{"formula": "ordered Ge0.5Sn0.5C", "sg": "P3m1", "xc": "rev-vdW-DF2", "cell volume per atom [Å3/atom]": 13.7}
{"formula": "La2TiRuO6", "sg": "P4/mmm", "xc": "PBE", "cell volume per atom [Å3/atom]": 12.5}
{"formula": "BaRhAgIn2", "sg": "I4mm", "xc": "PBE", "cell volume per atom [Å3/atom]": 26.3}
{"formula": "Ni3S4", "sg": "Fd-3m", "case": "+3% uniaxial strain along [111]", "xc": "r2SCAN", "cell volume per atom [Å3/atom]": 15.0, "measured": "unstrained Ni3S4 (Fd-3m): volume 15.10 Å³/atom (diffraction)"}
{"formula": "TaSSe", "sg": "P6_3mc", "case": "at 1 GPa", "xc": "r2SCAN+D3(BJ)", "cell volume per atom [Å3/atom]": 20.4}
{"formula": "InGaPAs", "sg": "R3m", "case": "+0.75% uniaxial strain along [0001]", "xc": "r2SCAN", "cell volume per atom [Å3/atom]": 24.4}
{"formula": "L12 TiPt3", "sg": "Pm-3m", "xc": "SevenNet-0 (machine-learned potential)", "cell volume per atom [Å3/atom]": 15.4, "measured": "volume 14.80 Å³/atom (diffraction)"}
{"formula": "HfWO5", "sg": "Pm", "case": "+1.5% uniaxial strain along [100]", "xc": "PBE", "cell volume per atom [Å3/atom]": 14.1}
{"formula": "GeS2", "sg": "P6222", "xc": "PBE", "cell volume per atom [Å3/atom]": 30.3, "measured": "GeS2 (I-42d): volume 22.88 Å³/atom (diffraction)"}
{"formula": "WCr2N3", "sg": "P-6m2", "xc": "PBEsol", "cell volume per atom [Å3/atom]": 8.7}
{"formula": "TiCrCSi", "sg": "R3m", "case": "-1.5% uniaxial strain along [0001]", "xc": "PBEsol", "cell volume per atom [Å3/atom]": 11.5}
{"formula": "zinc-blende AlAs", "sg": "F-43m", "case": "+1% biaxial strain in the (001) plane", "xc": "PBEsol", "cell volume per atom [Å3/atom]": 23.7, "measured": "unstrained AlAs (F-43m): volume 22.67 Å³/atom (diffraction)"}